DFT results

Within SCAN, MgGeSe3 in R-3, No. 148 (remark: doubtful: it includes the strain energy of another functional's geometry) is found to have a formation energy of -0.6 eV/atom.
TaMoCN in P3m1, No. 156 was studied in r2SCAN meta-GGA, where its formation energy equals -0.6 eV/atom.
Within DFT-LDA, MoWTaC2 in R3m, No. 160 (remark: doubtful: it includes the strain energy of another functional's geometry) is found to have a formation energy of -0.2 eV/atom.
Al3PAs2 in I-4m2, No. 119 was studied in DFT-LDA, where its formation energy equals -0.5 eV/atom.
ZrGeC2 in R3m, No. 160 was studied in DFT (PBE) (remark: doubtful: it includes the strain energy of another functional's geometry), where its formation energy equals 0.2 eV/atom.
Within DFT (PBEsol), AlIn2PAs2 in I-4m2, No. 119 is found to have a formation energy of -0.3 eV/atom.
Within DFT (PBEsol), W2TaTi in P4/mmm, No. 123 is found to have a formation energy of 0.0 eV/atom.
Zr2CN in R3m, No. 160 was studied in r2SCAN meta-GGA, where its formation energy equals -1.1 eV/atom.
Within DFT-LDA, FeSc2 in I4/mcm, No. 140 is found to have a formation energy of -0.1 eV/atom.
Within PET-OMat-S (machine-learned potential), half-Heusler MgLiAs is found to have a formation energy of -0.7 eV/atom.
W7Ta in P-4m2 was studied in DFT (PBE), where its formation energy equals 0.1 eV/atom.
Within MACE-MPA-0 (machine-learned potential), Al2RhTi in P4/mmm, No. 123 is found to have a formation energy of -0.6 eV/atom.
AlMoNbC in P-6m2, No. 187 was studied in SevenNet-0 (machine-learned potential), where its formation energy equals -0.4 eV/atom.
Within PET-OMat-S (machine-learned potential), SiGe in Pmma, No. 51 is found to have a formation energy of 0.0 eV/atom.
Pd3Mo in I4/mmm, No. 139 was studied in DFT (PBE), where its formation energy equals -0.1 eV/atom.
CdPb3Te4 in R-3m, No. 166 was studied in DFT (PBEsol), where its formation energy equals -0.3 eV/atom.
HfMoC2 in P-4m2 was studied in AM05, where its formation energy equals 0.1 eV/atom.
K2CaC2O6 in R-3m was studied in r2SCAN meta-GGA, where its formation energy equals -2.2 eV/atom.
Within DFT (PBEsol), Nb2As3P in Cm, No. 8 is found to have a formation energy of -0.6 eV/atom.
Within rSCAN, M'-YTaO4 in P2/c (remark: doubtful: it includes the strain energy of another functional's geometry) is found to have a formation energy of -3.6 eV/atom. Experiment gives YTaO4 (P2/c) a formation enthalpy of -2067 kJ/mol (M' monoclinic, powder, 298 K, oxide melt solution calorimetry with literature oxide enthalpies).
Within DFT (PBEsol), Al2GaPN2 in Cm, No. 8 is found to have a formation energy of -0.8 eV/atom.
Within DFT (PBE), Ga3N2P in P3m1, No. 156 (remark: doubtful: it includes the strain energy of another functional's geometry) is found to have a formation energy of -0.2 eV/atom.
TiTaC2 in R3m, No. 160 was studied in optB88-vdW (remark: doubtful: it includes the strain energy of another functional's geometry), where its formation energy equals -0.3 eV/atom.
Y4SeS3 in Pm-3m was studied in PET-OMAD-S (machine-learned potential), where its formation energy equals -2.1 eV/atom.
Within DFT (PBE), Al3Ru2 in I4/mmm, No. 139 is found to have a formation energy of -0.7 eV/atom.
Within DFT-LDA, NiRuSi2 in P4/mmm, No. 123 (remark: doubtful: it includes the strain energy of another functional's geometry) is found to have a formation energy of -0.5 eV/atom.
Within DFT-LDA, SnAgMgLi in F-43m, No. 216 is found to have a formation energy of -0.3 eV/atom.
Within DFT (PBEsol), NbTaB2 in P4/mmm, No. 123 is found to have a formation energy of -0.7 eV/atom.
Within DFT (PBE), Fe3Ag in Pm-3m (remark: doubtful: it includes the strain energy of another functional's geometry) is found to have a formation energy of 0.3 eV/atom.
D022 Pt3V in I4/mmm, No. 139 was studied in r2SCAN meta-GGA (remark: doubtful), where its formation energy equals -0.5 eV/atom. Experimentally, it has a formation enthalpy of -110 kJ/mol (direct synthesis calorimetry at 1473 K).
Within MACE-MPA-0 (machine-learned potential), NiAs-type TiAs in P63/mmc is found to have a formation energy of -0.9 eV/atom.
Within DFT (PBE), GaInN2 in P3m1, No. 156 is found to have a formation energy of -0.2 eV/atom.